cubic ordered KTa0.75Nb0.25O3 (space group Im-3m), +2% biaxial strain in the (111) plane / r²SCAN / volume 13.1 Å³ per atom
Hf3V2C3N2 (space group I4/mmm) / r²SCAN / volume 10.9 Å³ per atom
rhombohedral CuCN2 (space group R-3m), -1.5% uniaxial strain along [0001] / r²SCAN / volume 10.1 Å³ per atom [experimental value: unstrained CuCN2 (Cmcm): volume 10.86 Å³/atom (diffraction)]
monoclinic Tl3AgNa2S6 (space group C2/m) / r²SCAN / volume 21.7 Å³ per atom